crystal & space group & case & measured & functional & formation energy from the elements [eV/atom] \\
\hline
Tl2In2Te3 & R-3m & - & - & r2SCAN & -0.4 \\
Hf6SbTe & C2 & - & - & r2SCAN & -0.4 \\
LuGaF6 & R-3 & - & - & r2SCAN & -3.6 \\
BaPtF6 & R-3 & - & - & r2SCAN & -2.7 \\
RbNa2CuO2 & Pnnm & - & - & r2SCAN & -1.2 \\
BaMg5 & P6/mmm & - & - & r2SCAN & -0.1 \\
AcPt2 & P6/mmm & - & - & PBE & -1.0 \\
CaSiF6 & R-3m & - & CaSiF6 (tetragonal): formation enthalpy -2824 kJ/mol (298.15 K) & r2SCAN & -3.7 \\
La4Zn3Sb8 & P-42m & - & - & r2SCAN+rVV10 & -0.9 \\
RbBi2F7 & Cmm2 & - & - & r2SCAN & -2.7 \\
Al(H2PO2)3 & R-3 & - & - & r2SCAN & -1.5 \\
ScNbRu2 & Fm-3m & - & - & r2SCAN & -0.6 \\
YSeBr & Pmmn & - & - & r2SCAN+D4 & -2.2 \\
La2TeI2 & P-3m1 & - & - & r2SCAN+D4 & -1.7 \\
vacancy-ordered double perovskite Cs2TiBr6 & - & - & formation enthalpy -1553 kJ/mol & r2SCAN & -1.8 \\
hexagonal LiI & - & - & LiI (cubic, Fm-3m): formation enthalpy -271 kJ/mol & PBEsol & -1.2 \\
Mn3AgAu & I4mm & - & - & r2SCAN & -0.2 \\
ScZr2S4 & Cmmm & - & - & r2SCAN & -1.9 \\
ScMo3B6 & Amm2 & - & - & r2SCAN & -0.6 \\
Rh4ZnB3 & Pmmm & - & - & r2SCAN & -0.4 \\
Zr2InN & P63/mmc & - & - & r2SCAN & -1.2 \\
MoB & I41/amd & - & formation enthalpy -103.9 kJ/mol (powder, 298 K) & r2SCAN & -0.5 \\
TiVAl & I4mm & non-spin-polarized & - & r2SCAN & -0.2 \\
LiMg2Pd3Sb3 & Imm2 & - & - & r2SCAN & -0.6 \\
TlTaCl6 & R-3 & - & - & r2SCAN+rVV10 & -1.6 \\
Ba8SrTe3O18 & P21/c & - & - & r2SCAN & -2.5 \\
KMnAs & P4/nmm & - & - & r2SCAN+rVV10 & -0.7 \\
CaAl3B & I4mm & - & - & r2SCAN & -0.2 \\
Sr3Au2Te2 & R-3m & - & - & r2SCAN & -1.5 \\
SnTe & P63/mmc & - & SnTe (cubic, Fm-3m): formation enthalpy -61 kJ/mol, or -0.316 eV/atom & r2SCAN+rVV10 & -0.2 \\
Th3IrPt2Ga3 & P-62m & - & - & r2SCAN & -1.1 \\
TeOF2 & Cmcm & - & - & r2SCAN & -1.8 \\